Computed values

[hybrid DFT (HSE06)] NiCuAl in Imma, at 6 GPa: calculated band-gap energy = 0.0 eV
[hybrid DFT (HSE06)] rhombohedral Ba6Ni5S15 in R32, #155 (remark: doubtful: a missing or small moment may come from starting with too little spin, or none): calculated band-gap energy = 0.0 eV
[DFT (LDA)] Hf2ZrSe3Te3 in P3m1: heat of formation = -1.1 eV per atom
[PET-OMAD-S (machine-learned potential)] L11 PtCu in R-3m, -0.8% biaxial strain in the (10-10) plane: strain energy = 1.837 meV per atom, avg. in-plane stress (+ = tension) = -2.794 GPa
[hybrid DFT (HSE06)] orthorhombic PtCo4Ni3 in Pmm2, #25: density of states within about 0.2 eV of the Fermi energy = 0.335 states/eV per atom, spin polarization near EF = -37.12 %, largest atomic spin magnetic moment = 2.365 Bohr magnetons
[hybrid DFT (HSE06)] tetragonal ordered ZnS0.25Se0.5Te0.25 in I-42m, #121: electron band mass = 0.14 m_e
[mBJ] orthorhombic BaAg2SiTe3Se in Cmm2, #35: calculated band-gap energy = 0.9 eV
[DFT-PBEsol] tetragonal CsFe2As2 in I4/mmm, #139: calculated band-gap energy = 0.0 eV; vs measured: band gap 0 eV (a metal, no gap)